Simulation summary

compound & space group & case & method & remark & result & experiment \\
\hline
trigonal BAl$_3$P$_3$As & P3m1, No. 156 & - & mBEEF & - & theoretical minimum vertical band gap 0.904 eV & - \\
Ba3SnBr2 & Immm & - & r2SCAN meta-GGA & - & volume 41.8 Å^3/atom & - \\
LaPt2Ge2 & P4/nmm & - & DFT (PBEsol) & - & DOS near E$_F$ (about ±0.2 eV) 0.557 states/eV per atom & - \\
orthorhombic Ba$_2$GaSe & Cmcm, No. 63 & - & r2SCAN meta-GGA & - & longest Ba–X distance (X = first-shell neighbor) 3.513 Å & - \\
hexagonal InYZn & P$\bar{6}$2m, No. 189 & - & r2SCAN meta-GGA & - & volume 22.2 Å^3/atom & - \\
orthorhombic SrCu$_2$O$_3$ & Pmmn, No. 59 & - & r2SCAN meta-GGA & - & DOS near E$_F$ (about ±0.4 eV) 0.294 states/eV per atom & - \\
hexagonal PbTe & P6$_3$/mmc, No. 194 & started as NiAs type & PET-MAD-S 1.6 (machine-learned potential) & - & VRH shear modulus G 19.93 GPa; VRH Young's modulus 51.05 GPa; elastic modulus C$_{11}$ 53.10 GPa; elastic modulus C$_{12}$ 27.17 GPa; elastic modulus C$_{13}$ 30.68 GPa; elastic modulus C$_{33}$ 70.67 GPa & PbTe (Fm-3m): shear modulus 23.1 GPa; PbTe (rock salt, Fm-3m): Young's modulus 54.1 GPa (ultrasonic sound velocity) \\
orthorhombic B$_2$Al$_2$AsSb$_3$ & Fmm2, No. 42 & - & r2SCAN meta-GGA & - & density 4.830 g/cm^3; ⟨d$_{NN}$⟩ 2.313 Å; a-axis length 7.816 Å; b-axis length 7.867 Å; c 11.54 Å; average of the 4 shortest interatomic distances from the B site 2.320 Å & - \\
tetragonal Sn$_6$Si$_3$C & I$\bar{4}$m2, No. 119 & at 1 GPa & DFT-LDA & doubtful & DOS near E$_F$ (about ±0.2 eV) 0.191 states/eV per atom & - \\
rhombohedral Sc$_4$Ag$_2$MgAl & R$\bar{3}$m, No. 166 & +2.25% uniaxial strain along [11-20] & r2SCAN meta-GGA & - & c 23.96 Å; density 4.439 g/cm^3; ⟨d$_{NN}$⟩ 2.927 Å; shortest Ag–X distance (X in the first shell) 2.903 Å; longest Ag–X distance (X = first-shell neighbor) 3.595 Å; mean transverse strain ε$_{trans}$ -0.631 % & - \\
FeBiO4 & I41md & - & r2SCAN meta-GGA & doubtful: a missing or small moment may come from starting with too little spin, or none & formation energy -1.18 eV atom⁻¹ & - \\
hexagonal Hf$_6$GeAs$_2$ & P$\bar{6}$, No. 174 & - & r2SCAN meta-GGA & - & theoretical E$_g$ 0.00 eV & - \\
monoclinic RuO$_2$ & C2/m, No. 12 & - & r2SCAN meta-GGA & - & shortest O–X distance (X in the first shell) 1.911 Å; longest O–X distance (X = first-shell neighbor) 1.998 Å & - \\
trigonal Zr$_4$S$_5$Se$_2$Te & P3m1, No. 156 & - & SCAN & doubtful: the average over energy may be far from the value at the Fermi level itself, and can even change the other way & DOS near E$_F$ (about ±0.4 eV) 0.405 states/eV per atom & - \\
monoclinic MgGa & C2/m, No. 12 & +0.8% uniaxial strain along [001] & BEEF-vdW & - & volume 20.0 Å^3/atom & unstrained MgGa (I41/a): volume 19.16 Å³/atom (diffraction) \\
Fe7Mn3 & P3m1 & - & r2SCAN meta-GGA & doubtful: the cells may be in different spin or electronic states, so their differences needn't come from the stated change & volume 10.0 Å^3/atom & - \\